Calculated properties

Task: estimate the PBE result for tetragonal Hf<sub>2</sub>ZrSnO<sub>8</sub> (P-4m2, No. 115) (remark: doubtful: it includes the strain energy of another functional's geometry).
Answer: formation energy per atom -2.92 eV atom⁻¹

Task: estimate the PBE result for trigonal ordered Ta<sub>0.5</sub>Nb<sub>0.5</sub>P (P3m1, No. 156).
Answer: formation energy per atom -0.16 eV atom⁻¹

Task: estimate the r2SCAN+rVV10 result for SrCaHf2O6 (P4mm) (remark: doubtful: it includes the strain energy of another functional's geometry).
Answer: formation energy per atom -3.71 eV atom⁻¹

Task: estimate the PET-OMAD-S+D3(BJ) (machine-learned potential) result for trigonal InGa<sub>2</sub>Sb<sub>3</sub> (P3m1, No. 156).
Answer: formation energy per atom -0.02 eV atom⁻¹

Q: What does PBE give for GaAl2N2P (P21)?
A: The formation energy per atom is -0.76 eV atom⁻¹.

Task: estimate the PBEsol result for tetragonal Ba<sub>3</sub>ZrTi<sub>2</sub>O<sub>9</sub> (P4/mmm, No. 123).
Answer: formation energy per atom -3.26 eV atom⁻¹

Q: What does PBE+D3 give for zinc-blende BP (F-43m, No. 216)?
A: The formation energy per atom is -0.46 eV atom⁻¹.
In the lab, it shows a formation enthalpy of -115 kJ/mol (give or take 0.024, from β-rhombohedral boron and white phosphorus, at 298 K, by fluorine combustion calorimetry).

Task: estimate the PBEsol result for orthorhombic RuCuAl<sub>4</sub> (Cmmm, No. 65) (remark: doubtful: it includes the strain energy of another functional's geometry).
Answer: formation energy per atom -0.35 eV atom⁻¹

Task: estimate the r2SCAN result for cubic V<sub>6</sub>SiAs (Pm-3, No. 200).
Answer: formation energy per atom -0.52 eV atom⁻¹

Q: What does PBE give for cubic Ca<sub>8</sub>Rh<sub>2</sub>Co<sub>3</sub> (Pm-3m, No. 221)?
A: The formation energy per atom is 0.16 eV atom⁻¹.

Q: What does RPBE give for In2AlGaSe6 (R3) (remark: doubtful: it includes the strain energy of another functional's geometry)?
A: The formation energy per atom is -0.44 eV atom⁻¹.

Task: estimate the r2SCAN result for triclinic ordered Sc<sub>0.5</sub>Al<sub>0.5</sub>BN<sub>2</sub> (P1, No. 1) (P1 ordered phase, 56% dissimilar pairs) (remark: doubtful: it includes the strain energy of another functional's geometry).
Answer: formation energy per atom -1.43 eV atom⁻¹